DFT results

Al2PAs (R-3m); DFT-r2SCAN (remark: without LO-TO splitting); highest Γ-point phonon frequency 334 1/cm
monoclinic Pt8Ge3Si5 (Pm), -0.5% biaxial strain in the (001) plane; DFT-PBE; DOS within ~0.4 eV of EF 0.275 states/eV per atom; total energy per atom referenced to zero strain 0.736 meV atom⁻¹; ⟨σ∥⟩ (tension positive) -1.187 GPa
NaCuH2S2 (Pccm); mBJ; me* 0.68 m_e
trigonal AlBN2 (P3m1); rev-vdW-DF2; enthalpy of formation -0.72 eV/atom
trigonal InBNSb (P3m1), -1.2% biaxial strain in the (0001) plane; DFT-r2SCAN; out-of-plane strain normal to (0001) 0.393 %
4H diamond (C) (P63/mmc); PET-OMat-S (machine-learned potential); atomic volume 5.7 A^3/atom; vs measured: C (Fd-3m): volume 5.67 Å³/atom (303 K, diffraction)
trigonal Zr3Ta3C4Ge2 (P3m1); PET-OMat-S (machine-learned potential) (remark: doubtful: it includes the strain energy of another functional's geometry); enthalpy of formation -0.05 eV/atom
orthorhombic Ag4SSe (Amm2); DFT-PBE; enthalpy of formation -0.07 eV/atom
rhombohedral Ba2LaTaO6 (R-3); SevenNet-l3i5 (machine-learned potential); atomic volume 16.6 A^3/atom
CoIrCl6, sheet, +1.5% biaxial strain in its plane; HSE03; computed E_gap 2.17 eV
SmDyCrSi2 (C2/m); DFT-PBE (remark: 4f levels left out); computed E_CBM − E_VBM over the mesh k-points only (may exceed the true Eg, taken as 0 if below 0.1 eV) 0.00 eV
rhombohedral In2TeS (R-3m), at 4 GPa; DFT-PBEsol; a 4.099 Å; c lattice constant 19.50 Å; D_calc 6.833 g/cm3; mean nearest-neighbor separation 2.823 Å; minimum distance from In to its nearest neighbors 2.771 Å; distance from In to its farthest first-shell neighbor 2.979 Å
monoclinic Pb2SiSe4 (P21/c), +1% uniaxial strain along [001]; DFT-r2SCAN; a 8.657 Å; cell parameter along the b axis 7.286 Å; c lattice constant 13.97 Å; D_calc 6.006 g/cm3; mean nearest-neighbor separation 2.460 Å; minimum distance from Se to its nearest neighbors 2.273 Å; vs measured: Pb2SiSe4 (P21/c): a = 8.567, b = 7.074, c = 13.616 Å (diffraction, on the paper's own axes)
orthorhombic HfNbTiO6 (Imm2); DFT-PBEsol; DOS within ~0.2 eV of EF 0.714 states/eV per atom; spin polarization near EF 20.88 %; highest spin moment of any atom 0.404 μB
trigonal In3Ti2AlO9 (P-3m1); DFT-PBE; enthalpy of formation -2.01 eV/atom
Ca2SnPCl3 (P4/mmm); PET-OMat-S (machine-learned potential); stiffness matrix element C44 10.59 GPa; ν_VRH 0.306; longitudinal wave velocity of the polycrystalline aggregate 4.746 km/s; aggregate shear-wave velocity VS 2.507 km/s; Debye temperature from elastic constants 277.0 K
orthorhombic KLaTi2O6 (Amm2), +1% uniaxial strain along [100]; DFT-PBEsol (remark: doubtful); me* 0.60 m_e
monoclinic TaMoSe4 (Pm); rev-vdW-DF2; DOS within ~0.2 eV of EF 0.550 states/eV per atom
orthorhombic V2TaNbO8 (C222), -1.5% biaxial strain in the (001) plane; DFT-PBE; a 5.425 Å; cell parameter along the b axis 9.690 Å; c lattice constant 5.598 Å; D_calc 5.685 g/cm3; mean nearest-neighbor separation 1.987 Å; minimum distance from O to its nearest neighbors 1.980 Å
orthorhombic TaW2MoSe8 (Pmm2), +2% biaxial strain in the (010) plane, other dimensions held; PBE+D3(BJ) (remark: doubtful); DOS within ~0.4 eV of EF 0.252 states/eV per atom
ZrF4 (Ccce); DFT-PBEsol (remark: doubtful: it includes the strain energy of another functional's geometry); enthalpy of formation -3.69 eV/atom; vs measured: ZrF4 (β, monoclinic, C2/c): formation enthalpy -456.8 kcal/mol (single crystal, 298.15 K)
Li2NaBi (Fm-3m); PET-OMAD-S+D3(BJ) (machine-learned potential) (remark: without LO-TO splitting); highest Γ-point phonon frequency 305 1/cm
tetragonal NaBiS2 (I41/amd); DFT-r2SCAN; D_calc 5.254 g/cm3; mean nearest-neighbor separation 2.818 Å; a 5.660 Å; c lattice constant 11.69 Å; minimum pair distance r_min around Bi sites 2.813 Å
rhombohedral Y2ScGaN4 (R-3m), -4.5% uniaxial strain along [1-100]; DFT (LDA); computed E_gap 0.46 eV